First-principles data

Cd<sub>4</sub>Se<sub>2</sub>STe in Pmm2, No. 25, -3% uniaxial strain along [100] / HSE06@PBE / theoretical E<sub>g</sub> (direct) 0.929 eV
NaRbO in P4/nmm, No. 129 / HSE06 hybrid DFT / theoretical E<sub>g</sub> (direct) 2.151 eV
TiHf<sub>2</sub>O<sub>6</sub> in P-3m1, No. 164 / DFT (PBEsol) / theoretical E<sub>g</sub> (direct) 1.999 eV
Zr<sub>3</sub>GeO<sub>8</sub> in C2/m, No. 12 / HSE06@PBE / theoretical E<sub>g</sub> (direct) 3.886 eV
2H-WSSe / DFT (PBEsol) / theoretical E<sub>g</sub> (direct) 1.711 eV; vs measured: WSSe (alloy, P63/mmc): optical gap = 1.77 eV (1 layer, micro-photoluminescence peak)
Cu<sub>5</sub>Na<sub>3</sub>O<sub>4</sub> in Cm, No. 8, -1.6% biaxial strain in the (001) plane / HSEsol / theoretical E<sub>g</sub> (direct) 2.199 eV
GaB<sub>5</sub>N<sub>3</sub>P<sub>3</sub> in P-6m2, No. 187 / optB88-vdW / theoretical E<sub>g</sub> (direct) 0.699 eV
AlGaInSb<sub>3</sub> in Imm2, No. 44, +0.5% uniaxial strain along [001] / HSE06@PBE / theoretical E<sub>g</sub> (direct) 0.879 eV
Hg<sub>2</sub>CdS<sub>3</sub> in Cm, No. 8 / HSE06 hybrid DFT / theoretical E<sub>g</sub> (direct) 0.967 eV
tetragonal HfO<sub>2</sub>, -3% biaxial strain in the (001) plane / GW (G0W0@PBE) / theoretical E<sub>g</sub> (direct) 6.416 eV; vs measured: unstrained HfO2 (phase not stated): smallest direct gap = 5.9 eV
Cs3La3Si2Cl4 in Cc / HSE06@PBE / theoretical E<sub>g</sub> (direct) 1.325 eV
In<sub>2</sub>S<sub>3</sub> in R-3c, No. 167 / HSEsol / theoretical E<sub>g</sub> (direct) 1.335 eV; vs measured: In2S3 (β, I41/amd): smallest direct gap = 2.03 eV (300 K, optical)
Hf<sub>3</sub>Si<sub>3</sub>N<sub>8</sub> in Imm2, No. 44 / DFT (PBE) / theoretical E<sub>g</sub> (direct) 1.415 eV
ZrSiC<sub>2</sub> in P6<sub>3</sub>mc, No. 186, on the lattice of TiSiC2 / DFT (PBEsol) / theoretical E<sub>g</sub> (direct) 0.412 eV
zinc-blende HfC, +2.4% uniaxial strain along [111] / PW91 / theoretical E<sub>g</sub> (direct) 0.337 eV
ZrGeC2 in P63mc, at 6 GPa / DFT (PBE) / theoretical E<sub>g</sub> (direct) 1.075 eV
Zn<sub>2</sub>SeTe in P3m1, No. 156 / B3LYP / theoretical E<sub>g</sub> (direct) 1.681 eV; vs measured: ZnSe0.5Te0.5 (alloy, F-43m): band gap = 2.3 eV
vacancy-ordered double perovskite PtRb<sub>2</sub>Br<sub>6</sub> / HSE06@PBE / theoretical E<sub>g</sub> (direct) 2.306 eV
columbite TiO<sub>2</sub>, -1% uniaxial strain along [010] / DFT (PBEsol) / theoretical E<sub>g</sub> (direct) 2.651 eV; vs measured: unstrained TiO2 (anatase, I41/amd): smallest direct gap = 3.5 eV
Sb2Os2O7 in Fd-3m / AM05 (remark: doubtful: the gap is so narrow that the bands may be crossed or inverted) / theoretical E<sub>g</sub> (direct) 0.261 eV
Sr<sub>2</sub>SO in P4/mmm, No. 123 / r2SCAN meta-GGA / theoretical E<sub>g</sub> (direct) 2.566 eV
Al<sub>3</sub>P<sub>2</sub>As in P3m1, No. 156, +1.5% uniaxial strain along [0001], other dimensions held / GW (G0W0@PBE) / theoretical E<sub>g</sub> (direct) 3.100 eV
TaScO<sub>4</sub> in P-4m2, No. 115 / WC / theoretical E<sub>g</sub> (direct) 2.962 eV
Zr<sub>2</sub>PbMgS<sub>6</sub> in Pmm2, No. 25 / r2SCAN meta-GGA / theoretical E<sub>g</sub> (direct) 2.086 eV